DFT results

Calculations on tetragonal SrNi2Ge2 (I4/mmm, no. 139) with PBEsol yield a heat of formation of -0.55 eV per atom.
Measurements on BP (F-43m) find a volume of 11.77 Å³/atom (diffraction). Calculations on rhombohedral BP (R3m, no. 160) with HSE06 yield an average volume per atom of 11.6 A^3/atom.
With r²SCAN, we obtain for trigonal Sc8ThN9 (P-3m1, no. 164) a computed electronic band gap of 0.00 eV.
With r2SCAN+rVV10, against HSE06's band edges, we obtain for interstitial hydrogen in orthorhombic GeS (Pnma, no. 62) a donor transition level below the conduction band minimum of 0.36 eV, an acceptor level position above E_v of 0.65 eV, a depth of the deepest CTL from the closest band edge of 0.36 eV and a defect formation energy of interstitial hydrogen in the +1 charge state for E_F at the top of the valence band of 0.83 eV.